First-principles data

InGaAs2 in P3m1 by DFT (PBE) => volume 26.7 Å³ per atom
ordered Mg₀.₆Zn₀.₄O in C2/m, no. 12, (001) in-plane biaxial strain of -0.8% by PBE+D4 => volume 9.7 Å³ per atom
Ru4GeSi3 in R3 by DFT (PBEsol) => volume 13.2 Å³ per atom
NbMoCSi in Pmm2, no. 25 by AM05 => volume 12.9 Å³ per atom
2H-aluminum nitride by DFT (PBE) => volume 10.6 Å³ per atom [experiment: volume 10.43 Å³/atom (diffraction)]
W₇Nb in P4̄m2, no. 115 by rVV10 => volume 17.0 Å³ per atom
Fe₅Co₄Ni in R3̄m, no. 166, (0001) in-plane biaxial strain of +1.5% by MACE-MPA-0 (machine-learned potential) => volume 11.9 Å³ per atom
MgSnSSe in P6̄m2, no. 187, external pressure of 3 GPa by rev-vdW-DF2 => volume 27.8 Å³ per atom
PtPdTe₄ in C2/m, no. 12, (001) in-plane biaxial strain of -0.8% by DFT (PBEsol) => volume 23.9 Å³ per atom
Ag₂In in P6₃/mmc, no. 194 by SevenNet-0 (machine-learned potential) => volume 19.9 Å³ per atom
In₂GaP₃ in I4̄m2, no. 119, (001) in-plane biaxial strain of -3% by DFT (PBE) => volume 23.9 Å³ per atom
tetragonal lead titanate by revPBE => volume 14.4 Å³ per atom [experiment: volume 12.62 Å³/atom (298 K, diffraction)]
Li2MnV3O8 in R3m, at 8 GPa by SevenNet-l3i5 (machine-learned potential) => volume 10.2 Å³ per atom
ordered In₀.₈Al₀.₂Sb in Imm2, no. 44, external pressure of 1 GPa by PET-OMAD-S (machine-learned potential) => volume 32.6 Å³ per atom
RbGaO₂ in Fd3̄m, no. 227, (001) in-plane biaxial strain of -2% by PET-OMat-S (machine-learned potential) => volume 18.7 Å³ per atom
La₂ScAlO₆ in P4/mmm, no. 123, external pressure of 10 GPa by PET-OMat-S (machine-learned potential) => volume 11.6 Å³ per atom